Computed values

1. Ga1 Mg1 N1 O1 [Pca2_1, no. 29]: r2SCAN meta-GGA cell volume per atom 11.7 Å^3/atom
2. Hg1 Mg2 [R-3m, no. 166]: r2SCAN meta-GGA cell volume per atom 22.2 Å^3/atom; vs experiment: Hg1 Mg2 (Pnma): volume 21.05 Å³/atom (diffraction)